DFT results

Q: What does DFT-LDA give for Na3PS4 (P-421c) (at a pressure of 3 GPa)?
A: The volume per atom is 18 A^3/atom.
In the lab, Na3PS4 (P-421c) at ambient pressure shows a volume of 21.44 Å³/atom (300 K, diffraction).

Task: estimate the DFT (PBEsol) result for TiGeO4 (Cmmm).
Answer: volume per atom 10 A^3/atom

Task: estimate the Tersoff (force field) result for Ge-IV (biaxially strained by -1% in the (111) plane).
Answer: volume per atom 21 A^3/atom
As measured, unstrained Ge (Fd-3m) has a volume of 22.64 Å³/atom (298 K, diffraction).

Q: What does DFT (PBEsol) give for Sb4N3F3 (C2/m)?
A: The volume per atom is 15 A^3/atom.

Q: What does optB88-vdW give for SrRuN2 (P4/nmm)?
A: The volume per atom is 15 A^3/atom.

Task: estimate the PET-OMAD-S (machine-learned potential) result for B3 BeSe (uniaxial [110] strain of -1%).
Answer: volume per atom 17 A^3/atom

Q: What does DFT (PBEsol) give for Cd4SeTe3 (Cm) (Cm order with 46% unlike pairs)?
A: The volume per atom is 33 A^3/atom.

Q: What does PBE+D3(BJ) give for MgB2Br8 (P-3m1) (at a pressure of 8 GPa)?
A: The volume per atom is 21 A^3/atom.

Task: estimate the DFT (PBE) result for Zr4Al2CO (P-3m1).
Answer: volume per atom 17 A^3/atom

Task: estimate the DFT (PBE) result for cubic K2ReBr6 (Fm-3m) (remark: not the ground state).
Answer: volume per atom 34 A^3/atom
Experimentally, it has a volume of 31.65 Å³/atom (diffraction).

Q: What does DFT (PBEsol) give for GaAl2BN4 (P3m1)?
A: The volume per atom is 10 A^3/atom.

Task: estimate the rev-vdW-DF2 result for MnI2 (C2/m) (uniaxial [010] strain of +1.2%).
Answer: volume per atom 33 A^3/atom

Q: What does PBE+U give for KCaCrF6 (P321)?
A: The volume per atom is 16 A^3/atom.

Q: What does r2SCAN meta-GGA give for InGe (I-4m2)?
A: The volume per atom is 23 A^3/atom.

Q: What does DFT (PBEsol) give for marcasite FeTe2 (Pnnm) (uniaxial [010] strain of -2%)?
A: The volume per atom is 20 A^3/atom.
When unstrained FeTe2 (Pnnm) is measured, the volume is 21.44 Å³/atom (diffraction).

Task: estimate the r2SCAN meta-GGA result for MoNi (P4/mmm) (+1.6% biaxial strain in the (001) plane).
Answer: volume per atom 13 A^3/atom

Q: What does EAM (force field) give for Co2PtNi2 (R-3m) (+1.6% biaxial strain in the (0001) plane)?
A: The volume per atom is 12 A^3/atom.

Task: estimate the MACE-MPA-0 (machine-learned potential) result for AlP (Pa-3).
Answer: volume per atom 19 A^3/atom

Q: What does DFT (PBE) give for ZnSO4 (F-43m)?
A: The volume per atom is 20 A^3/atom.
When ZnSO4 (Pnma) is measured, the volume is 11.48 Å³/atom (diffraction).

Task: estimate the PET-OMAD-S (machine-learned potential) result for PdCoSi2 (P21/m) (uniaxial [100] strain of +0.75%).
Answer: volume per atom 13 A^3/atom

Q: What does DFT-LDA give for RuTaTe4 (P2/m)?
A: The volume per atom is 25 A^3/atom.

Task: estimate the vdW-DF result for CuAu-ordered GaAlN2 (P-4m2) (+1% biaxial strain in the (001) plane).
Answer: volume per atom 12 A^3/atom

Task: estimate the DFT-LDA result for NiSnP2O8 (C2/m).
Answer: volume per atom 11 A^3/atom

Task: estimate the PBE+rVV10L result for Ru (Fm-3m).
Answer: volume per atom 14 A^3/atom
In experiments on Ru (P63/mmc), the volume is 13.55 Å³/atom (diffraction).

Task: estimate the PBE+D3(BJ) result for ordered Sn0.5Ge0.5Se2 (C2/m) (P-3m1 ordering).
Answer: volume per atom 24 A^3/atom

Task: estimate the rigid-ion Morse (force field) result for Mg2TiGeO6 (R3) (at a pressure of 15 GPa).
Answer: volume per atom 10 A^3/atom

Q: What does DFT (PBEsol) give for Ta2RuCo (P4/mmm) (remark: not the ground state)?
A: The volume per atom is 15 A^3/atom.

Task: estimate the rev-vdW-DF2 result for TiMoTe4 (P-6m2) (biaxially strained by -1.5% in the (0001) plane).
Answer: volume per atom 26 A^3/atom

Task: estimate the PET-OMat-S (machine-learned potential) result for hexagonal WC (P-6m2) (+1% biaxial strain in the (0001) plane).
Answer: volume per atom 11 A^3/atom
As measured, unstrained WC (P-6m2) has a volume of 10.38 Å³/atom (300 K, diffraction).

Q: What does PBE+D3(BJ) give for Ta3RuS7Se (P3m1)?
A: The volume per atom is 18 A^3/atom.

Task: estimate the DFT (PBEsol) result for B2 YAu (Pm-3m).
Answer: volume per atom 22 A^3/atom
In experiments on it, the volume is 22.54 Å³/atom (diffraction).

Task: estimate the WC result for 3R-CuAlO2.
Answer: volume per atom 10 A^3/atom
Measurements on it find a volume of 10.04 Å³/atom (diffraction).